Simulation summary

Task: estimate the rVV10 result for a two-dimensional (2D) nanosheet of ordered Sn$_{0.25}$Ge$_{0.75}$I$_2$ (R$\bar{3}$m) (2-layer slab).
Answer: calculated E$_{gap}$ 1.77 eV

Task: estimate the PBEsol result for YInGe2O7 (C2).
Answer: calculated E$_{gap}$ 2.68 eV

Experiment gives PtS2 (P-3m1) a band gap of 0.95 eV (layer-type structure).
Q: What does HSE06 give for 1T-PtS2 (P-3m1)?
A: The calculated E$_{gap}$ is 1.17 eV.

In experiments on As2Se3 (P21/c), the optical gap is 2.0 eV (monoclinic, single crystal, 10 K, direct-transition fit to absorption edge).
Task: estimate the PBE+D3(BJ) result for As$_2$Se$_3$ (P2$_1$/c).
Answer: calculated E$_{gap}$ 0.87 eV

In experiments on CuGaTe2 (I-42d), the band gap is 1.2 eV (chalcopyrite, 300 K).
Task: estimate the r2SCAN result for chalcopyrite CuGaTe2 (I-42d).
Answer: calculated E$_{gap}$ 0.55 eV

Task: estimate the PBE0@PBE result for the AlGa$_2$P$_2$As (010) surface (Cm) (slab thickness = 5.9 Å).
Answer: calculated E$_{gap}$ 1.70 eV

When bulk InAgO2 (α, delafossite, R-3m) is measured, the band gap is 1.92 eV.
Q: What does HSEsol give for the delafossite InAgO$_2$ (11$\bar{2}$0) surface (slab thickness = 4.9 Å)?
A: The calculated E$_{gap}$ is 1.79 eV.

Experimentally, LiGaO2 (Pna21) has a band gap of 5.6 eV (powder, optical band gap).
Q: What does vdW-DF-cx give for alpha-LiGaO2 (R-3m)?
A: The calculated E$_{gap}$ is 3.73 eV.

Task: estimate the r2SCAN result for SrBaTe$_2$O$_6$ (Pm).
Answer: calculated E$_{gap}$ 2.37 eV

Experimentally, bulk Ga2S3 (monoclinic, Cc) has a band gap of 3.05 eV (single crystal, 300 K, thermoreflectance).
Q: What does HSE06@PBE give for the monoclinic Ga$_2$S$_3$ (010) surface (slab thickness = 9.8 Å)?
A: The calculated E$_{gap}$ is 2.81 eV.

Task: estimate the PBEsol result for the (11-20) surface of MoTiC2 (P-6m2) (5.4 Å film).
Answer: calculated E$_{gap}$ 0.00 eV

Task: estimate the rSCAN result for the LiBaTeF (100) surface (P4/nmm) (slab thickness = 6.7 Å).
Answer: calculated E$_{gap}$ 1.99 eV

When bulk HfSe2 (P-3m1) is measured, the band gap is 1.1 eV.
Q: What does HSE06@PBE give for a sheet of 1T-HfSe2 (P-3m1) (4 layers)?
A: The calculated E$_{gap}$ is 1.13 eV.

In the lab, bulk PbTe (Fm-3m) shows a band gap of 0.3 eV (approximate).
Q: What does WC give for the rocksalt PbTe (001) surface (slab thickness = 6.4 Å) (remark: doubtful: the k-points may have missed a band edge, or a crossing of bands)?
A: The calculated E$_{gap}$ is 1.26 eV.

Task: estimate the PBE+D3(BJ) result for NaPF6 (Fm-3m).
Answer: calculated E$_{gap}$ 7.24 eV

Task: estimate the LDA result for the (11-20) surface of InGa3AlP5 (R3m) (7.8 Å film).
Answer: calculated E$_{gap}$ 1.24 eV